Calculated properties

With PBE, we obtain for GeHf5N8 (I-4, #82) an atomic volume of 13 Å³/atom.
With PET-OMAD-S (machine-learned potential), we obtain for Pb2HfNbO6 (P4/mmm) (+1.2% biaxial strain in the (110) plane) an atomic volume of 14 Å³/atom.
Calculations on B3 zinc oxide with r2SCAN yield an atomic volume of 12 Å³/atom. In experiments on ZnO (P63mc), the volume is 11.80 Å³/atom (diffraction).
Calculations on Li2InSn (Fm-3m) (at 2 GPa) with PBEsol yield an atomic volume of 18 Å³/atom.
With r2SCAN, we obtain for tetragonal Ruddlesden-Popper Sr3Hf2O7 (I4/mmm, #139) (+1.6% biaxial strain in the (001) plane) an atomic volume of 15 Å³/atom.
Calculations on AuCu7O4 (C2/m, #12) with PBE yield an atomic volume of 14 Å³/atom.
With PBE, we obtain for Na6O2BrI (P4/mmm, #123) (-0.5% biaxial strain in the (100) plane) an atomic volume of 20 Å³/atom.
Calculations on W4S5Se3 (Pm, #6) (+2% biaxial strain in the (001) plane) with PBE+D3(BJ) yield an atomic volume of 19 Å³/atom.
Calculations on Co2IrSi6 (I4/mmm, #139) with PBE yield an atomic volume of 14 Å³/atom.
Calculations on CuBiSCl2 (Cmcm, #63) with LDA yield an atomic volume of 20 Å³/atom. Measurements on it find a volume of 21.81 Å³/atom (diffraction).
Calculations on AlB2-type yttrium diboride (P6/mmm, #191) with PBEsol yield an atomic volume of 12 Å³/atom. As measured, it has a volume of 11.98 Å³/atom (diffraction).
Calculations on rock-salt silver chloride with PBEsol yield an atomic volume of 20 Å³/atom. In the lab, it shows a volume of 21.33 Å³/atom (diffraction).
With MACE-MPA-0 (machine-learned potential), we obtain for WTiO4 (Pmn21, #31) (at 8 GPa) (remark: doubtful: it relaxed to a cell whose proportions differ from the given one's by over 8%) an atomic volume of 11 Å³/atom.
With PBEsol, we obtain for Na3As (sodium arsenide) (P63/mmc, #194) an atomic volume of 25 Å³/atom. In the lab, Na3As (P63/mmc) shows a volume of 25.17 Å³/atom (diffraction).
With r2SCAN, we obtain for Cd3SiGe2N6 (C2/m, #12) an atomic volume of 11 Å³/atom.
Calculations on antifluorite lithium sulfide (Fm-3m, #225) with PBEsol yield an atomic volume of 15 Å³/atom. Measurements on Li2S (Fm-3m) find a volume of 15.62 Å³/atom (diffraction).
With r2SCAN, we obtain for YNi4B (P6/mmm, #191) (+3.6% biaxial strain in the (10-10) plane) an atomic volume of 13 Å³/atom.
Calculations on GeTiO4 (P-421m) (+1.6% biaxial strain in the (001) plane) with PET-OMAD-S (machine-learned potential) yield an atomic volume of 10 Å³/atom.
Calculations on Hf2GeSiO8 (Cmm2) with PBEsol yield an atomic volume of 10 Å³/atom.
With SCAN, we obtain for rock-salt magnesium oxide (+1.2% biaxial strain in the (001) plane) an atomic volume of 9 Å³/atom. Experimentally, unstrained MgO (Fm-3m) has a volume of 9.35 Å³/atom (300 K, diffraction).
Calculations on CdVBiO6 (P-1, #2) with LDA yield an atomic volume of 13 Å³/atom.
With PBEsol, we obtain for NaPtInPb (F-43m, #216) an atomic volume of 20 Å³/atom.
Calculations on Sr2RuSnO6 (C2/m, #12) with SevenNet-l3i5 (machine-learned potential) yield an atomic volume of 13 Å³/atom.
With PBEsol+D3(BJ), we obtain for KCd4P3 (R-3m) (+3% biaxial strain in the (0001) plane) an atomic volume of 23 Å³/atom. In experiments on unstrained KCd4P3 (R-3m), the volume is 24.20 Å³/atom (200 K, diffraction).